CsCdCoH6 (P312) / DFT-HSE06 / lattice constant a: 4.786 Å / unit-cell edge length c: 6.311 Å / ρ_calc: 4.117 g cm⁻³ / average distance from each atom to its closest neighbor: 1.745 Å / shortest bond length from H to its first coordination sphere: 1.543 Å / maximum first-shell H–neighbour separation r_max: 1.543 Å
ZrTaGa₄ (P6/mmm) / PET-OMat-S (machine-learned potential) / lowest zone-center optical phonon frequency (negative if imaginary): 58.07 cm^-1
Pt5S8Se2 (P-3m1), at 2 GPa / TASK / calculated band gap: 0.3 eV
Ga₂PtNiN (P4/mmm), at 10 gigapascals / DFT-HSE06 / atomic volume: 12 Å^3/atom
Ca3WO6 (P21/c), at 1.5 GPa / RS-DDH / calculated band gap: 5.3 eV [measured: Ca3WO6 (P21/c) at ambient pressure: band gap 3.6 eV (powder, diffuse reflectance)]
KTlAu₂I₄ (I222), under biaxial strain of -3.6% in the (010) plane, other dimensions fixed / DFT-r2SCAN / calculated band gap: 2.5 eV
Ag₈Bi₂Sb (C2/m), using the Ag₈Sn₂Sb cell parameters / vdW-DF-C09 / calculated band gap: 0.0 eV
BaAl2ZrO6 (P21/c), at 2.5 GPa / vdW-DF-C09 / directionally averaged hole effective mass (harmonic mean): 1.425 mₑ
LaMoAl4 (Pmma) / DFT-PBEsol / atomic volume: 19 Å^3/atom
BeIn₂SiN₄ (I4̄2m) / mBJ / CBM effective mass: 0.27 mₑ
AuCu₂GaS₄ (Ama2) / DFT-HSE06 / density of states N(E) averaged over approximately E_F ± 0.4 eV: 0.431 states/eV per atom
barium aluminum niobate (Fm3̄m), under biaxial strain of +2% in the (111) plane, other dimensions fixed / mBEEF (remark: doubtful: the result may have an error that comes from the set-up or the analysis) / CBM effective mass: 1.22 mₑ
V₃Nb₇ (C2/m) / DFT-r2SCAN / ρ_calc: 7.997 g cm⁻³ / average distance from each atom to its closest neighbor: 2.646 Å / lattice constant a: 12.82 Å / b-axis lattice constant: 4.662 Å / unit-cell edge length c: 5.612 Å / cell angle beta (conventional cell): 95.89 degrees
Zn6Se4TeS (C222) / DFT-PBEsol / CBM effective mass: 0.10 mₑ
Pb₃Nb₂O₈ (R3̄m) / optB88-vdW (remark: doubtful: it includes the strain energy of another functional's geometry) / ΔE_f: -2.2 eV per atom
ordered Ga₂.₅Al₀.₅NP₂ (P3m1) / DFT-HSE06 (remark: doubtful: it includes the strain energy of another functional's geometry) / ΔE_f: -0.3 eV per atom
YFeCd₅ (P4/mmm) / DFT-PBEsol (remark: not the ground state) / ρ_calc: 7.821 g cm⁻³ / average distance from each atom to its closest neighbor: 2.828 Å / lattice constant a: 4.621 Å / unit-cell edge length c: 7.029 Å / mean distance between the Cd site and its first-shell neighbors: 3.094 Å
SrTe₃ (P4̄2₁m) / DFT-r2SCAN / B_0: 30 GPa
Zn₄N (Pm3̄m) / DFT-HSE06 (remark: doubtful: it includes the strain energy of another functional's geometry) / ΔE_f: 0.4 eV per atom
Mo₂CrPdN (P4/mmm) / MACE-MPA-0 (machine-learned potential) (remark: without LO-TO splitting) / highest phonon wavenumber at q = 0 (without LO–TO splitting): 513 cm^-1
Mo2Ga3Si (Fdd2), on the lattice of V2Ga3Si / DFT-r2SCAN / average distance from each atom to its closest neighbor: 2.554 Å / average nearest-neighbor distance at the 10-coordinate Mo site: 2.599 Å
ordered Hf₀.₅Zr₀.₂₅Ti₀.₂₅O₂ (C2/m), under biaxial strain of +1.5% in the (001) plane, other dimensions fixed / DFT-HSE06 / CBM effective mass: 1.12 mₑ
MnFe₆Co (P4/mmm), -0.75% axial strain in the [001] direction / DFT-PBEsol / density of states N(E) averaged over approximately E_F ± 0.2 eV: 1.009 states/eV per atom / degree of spin polarisation around E_F: 32.92 % / largest on-site spin moment: 2.261 μB / ΔE vs. the undeformed cell: 0.377 meV/atom / uniaxial tensile stress (negative in compression): -1.381 GPa
MoFe₂B₄ (Immm) / DFT-PBEsol / lattice constant a: 2.959 Å / b-axis lattice constant: 3.060 Å / unit-cell edge length c: 12.49 Å / ρ_calc: 7.370 g cm⁻³ / average distance from each atom to its closest neighbor: 1.929 Å [measured: a = 2.984, b = 3.128, c = 12.7 Å (diffraction, on the paper's own axes)]